MnNaAs (P4/nmm, #129), -1.2% isotropic strain within the (110) plane
functional: PBEsol
remark: doubtful: the gap is so narrow that the bands may be inverted
CBM effective mass: 1.63 m₀

HfRuP (P-62m), -2% biaxial strain in the (11-20) plane
functional: PET-MAD-S 1.6 (machine-learned potential)
mean atomic volume: 14.6 Å^3/atom

MoTiN2 (P6_3/mmc, #194), +2% isotropic strain within the (0001) plane
functional: revPBE
calculated band gap Eg: 0.00 eV

As2FeGaO6 (R3, #146), in the unit cell of Sb2FeGaO6
functional: PBE+U
magnetic moment per atom: 0.50 μB/atom

CuNd2O4 (I4/mmm, #139)
functional: PBE
mean atomic volume: 13.0 Å^3/atom
experiment: volume 13.57 Å³/atom (293 K, diffraction)

AlGa2As2Sb (Imm2, #44), -1.5% [100] uniaxial strain
functional: PBEsol
strain energy per atom: 1.835 meV/atom
longitudinal stress in uniaxial tension (+) or compression (−): -1.536 GPa

Ba3GaPO7 (P63mc)
functional: SevenNet-0 (machine-learned potential)
remark: without LO-TO splitting
maximum zone-center phonon frequency (no LO-TO splitting): 1062 1/cm

V2TiZrO8 (Imm2, #44)
functional: HSE06
magnetic moment per atom: 0.17 μB/atom

TiGeO4 (Pnc2, #30), in the unit cell of SnGeO4
functional: PBE
CBM effective mass: 1.26 m₀

Y6ScInN8 (C2/m), +0.75% uniaxial strain along [001]
functional: PBE
calculated band gap Eg: 0.54 eV

ZnHg3Cd2Te6 (P3m1, #156), ordered P3m1 structure with 40% unlike-atom pairs
functional: r²SCAN
unit cell dimension a: 4.594 Å
unit-cell parameter c: 22.52 Å
mass density: 6.686 g/cc
average nearest-neighbor distance: 2.794 Å

hcp Cu
functional: PBEsol
minimum optical phonon frequency ω_min at the Γ point (imaginary modes negative): 111.7 1/cm